Simulation summary

We ran DFT-HSE06 on SiF2 (Cmcm) and found that its computed smallest direct gap is 3.06 eV, its ρ is 1.88 g/cc and its energy above the lowest-energy combination of other phases is 201 meV per atom.
We ran DFT-HSE06 on Ca2CdSb2 (Pm) and found that its computed smallest direct gap is 0.49 eV.
When MgSnN2 (Pbam) is calculated with DFT-HSE06, the computed smallest direct gap is 2.13 eV, the ρ is 5.08 g/cc and the energy above the lowest-energy combination of other phases is 17 meV per atom. Experiment gives MgSnN2 (alloy, Fm-3m) a band gap of 2.3 eV.
When CdIn3SnP5 (C2221) is calculated with DFT-HSE06, the computed smallest direct gap is 1.29 eV.
When 15R-ZnS (R3m) is calculated with DFT-HSE06, the computed smallest direct gap is 3.46 eV. Experiment gives ZnS (sphalerite, F-43m) a band gap of 3.6 eV (at Γ).
We ran DFT-HSE06 on ZnHfN2 (P3m1) and found that its computed smallest direct gap is 3.69 eV, its computed E_gap with SO coupling is 3.31 eV, its ρ is 9.33 g/cc and its energy above the lowest-energy combination of other phases is -45 meV per atom.
When NiSiSe (Pca21) is calculated with DFT-HSE06, the computed smallest direct gap is 0.84 eV.
When AlSe (P63/mmc) is calculated with r²SCAN+rVV10, the computed smallest direct gap is 2.66 eV.